{"formula": "ZnIn6Al2GeN10", "sg": "P1", "xc": "DFT-r2SCAN", "density [g/cm³]": 6.25, "decomposition energy (negative if stable) [meV per atom]": 43, "E_coh [eV/atom]": 4.15}
{"formula": "Cr2HfO8", "sg": "P-3m1", "xc": "r²SCAN+rVV10", "net spin moment [Bohr magnetons per atom]": 0.0}
{"formula": "Li2MgCl4", "sg": "Imma", "xc": "r²SCAN+rVV10", "density [g/cm³]": 2.16, "decomposition energy (negative if stable) [meV per atom]": -1, "E_coh [eV/atom]": 3.64}
{"formula": "Ba2Cu4AlSi", "sg": "P-3m1", "xc": "DFT-r2SCAN", "shear modulus of elasticity [GPa]": 23, "Young modulus [GPa]": 61}
{"formula": "CsTaMo3Se6S2", "sg": "P-6m2", "xc": "r²SCAN+rVV10", "net spin moment [Bohr magnetons per atom]": 0.0}
{"formula": "dibismuth tetroxide", "sg": "C2/c", "xc": "DFT-HSE06", "calculated lowest direct bandgap [eV]": 2.42, "calculated band gap with SOC [eV]": 2.34, "experiment": "optical gap 2.0 eV (monoclinic, powder, UV-Vis diffuse reflectance), band gap 2.0 eV (powder)"}
{"formula": "Sc6Ti20IrN27", "sg": "Fm-3m", "case": "(100) face", "xc": "DFT-r2SCAN", "surface formation energy [J/m^2]": 1.3}
{"formula": "Sc4ZrNb3Al6", "sg": "P6mm", "xc": "a learned potential, on a structure that the potential relaxed and DFT didn't", "volume after relaxation with a machine-learning interatomic potential instead of DFT [Å³/atom]": 18.44, "MLFF formation energy E_form of the MLFF-optimised structure without DFT re-optimisation [eV/atom]": -0.398, "ML-potential decomposition energy (negative if stable, structure relaxed by the potential and not by DFT) [meV per atom]": 17}
{"formula": "CrMoO4", "sg": "I41md", "xc": "r²SCAN+U", "density [g/cm³]": 5.53, "decomposition energy (negative if stable) [meV per atom]": -12}
{"formula": "Zn14AuHf13O42", "sg": "P1", "xc": "Slack's formula on r²SCAN's elastic constants", "Slack-model lattice thermal conductivity κL at 300 K [W/m-K]": 2.3}
{"formula": "AcGaThN2", "sg": "P21/m", "xc": "DFT-r2SCAN", "calculated band-gap energy [eV]": 0.0}
{"formula": "HgZnBe2Te4", "sg": "P2221", "xc": "r²SCAN+rVV10", "ΔHf [eV/atom]": -0.4}
{"formula": "CsSc2Zr4N7", "sg": "P-6m2", "xc": "r²SCAN+rVV10", "ΔHf [eV/atom]": -1.8}
{"formula": "Ca48HfAl17", "sg": "P-1", "xc": "DFT-r2SCAN", "density [g/cm³]": 1.99, "decomposition energy (negative if stable) [meV per atom]": 42, "E_coh [eV/atom]": 2.67, "total density of states (TDOS) at EF [per eV per atom]": 0.26}
{"formula": "NaLaTe2", "sg": "R-3m", "xc": "r²SCAN+rVV10", "calculated band-gap energy [eV]": 1.8}
{"formula": "2H-barium manganese trioxide", "sg": "P63/mmc", "xc": "the RPA on the spins' coupling (on r²SCAN+U's orbitals)", "E_AFM − EFM (RPA) [meV per magnetic atom]": -126}
{"formula": "orthorhombic lanthanum gallium oxide", "case": "neutral oxygen vacancy (V_O), oxygen-rich environment", "xc": "DFT-r2SCAN", "formation energy [eV]": 5.7}
{"formula": "rhodium monotelluride", "sg": "P-3m1", "xc": "DFT-PBEsol", "average volume per atom [Å³/atom]": 23, "experiment": "RhTe (P63/mmc): volume 19.51 Å³/atom (diffraction)"}
{"formula": "GdHf3Ti8O23F", "sg": "P1", "xc": "r²SCANh", "remark": "the magnetic order is undecided", "net spin moment [Bohr magnetons per atom]": 0.2}
{"formula": "AcAsS", "sg": "P21/m", "xc": "DFT-r2SCAN", "ΔHf [eV/atom]": -1.9}
{"formula": "Li2V7Si4S16", "sg": "P1", "xc": "DFT-HSE06", "calculated band-gap energy [eV]": 2.6}
{"formula": "ZrTaC2", "sg": "R-3m", "case": "(01-18) face", "xc": "DFT-r2SCAN", "electron work function [eV]": 3.4}
{"formula": "LaThB4C2", "sg": "R-3m", "case": "(11-26) surface", "xc": "DFT-r2SCAN", "electron work function [eV]": 2.9}
{"formula": "NbPd3", "sg": "P63/mmc", "xc": "DFT-PBEsol", "net spin moment [Bohr magnetons per atom]": 0.0}
{"formula": "rhodium monosilicide", "sg": "P21/c", "xc": "DFT-r2SCAN", "average volume per atom [Å³/atom]": 14, "experiment": "volume 13.04 Å³/atom (diffraction)"}
{"formula": "Rb15Ga(BF4)Br9Cl6", "sg": "R3m", "xc": "r²SCAN+rVV10", "ΔHf [eV/atom]": -2.2}
{"formula": "Bi4Te3S3", "sg": "R3m", "xc": "HSE06+D3", "minimum swap energy ΔE_swap over pairs of unlike atoms [eV]": 1.25}
{"formula": "ZrCo2GaAl4", "sg": "I4/mmm", "xc": "DFT-r2SCAN", "calculated band-gap energy [eV]": 0.0}
{"formula": "Sr2Ca7N6", "sg": "Cm", "xc": "DFT-HSE06", "calculated lowest direct bandgap [eV]": 2.30}
{"formula": "FeRhB", "sg": "Cmcm", "xc": "DFT-r2SCAN", "maximum local moment m_max [Bohr magnetons]": 2.38, "volume magnetization μ0M [T]": 1.12, "Fermi-level spin polarization magnitude [%]": 41, "E(lowest non-FM order) − E(FM) [meV per magnetic atom]": 23.9}
{"formula": "TaWPt2", "sg": "I-4m2", "xc": "DFT-r2SCAN", "remark": "the magnetic order is undecided", "maximum local moment m_max [Bohr magnetons]": 0.86, "volume magnetization μ0M [T]": 0.38, "Fermi-level spin polarization magnitude [%]": 2, "E(lowest non-FM order) − E(FM) [meV per magnetic atom]": -0.4}
{"formula": "NdMgSi2", "sg": "I41/amd", "xc": "DFT-r2SCAN", "ΔHf [eV/atom]": -0.6}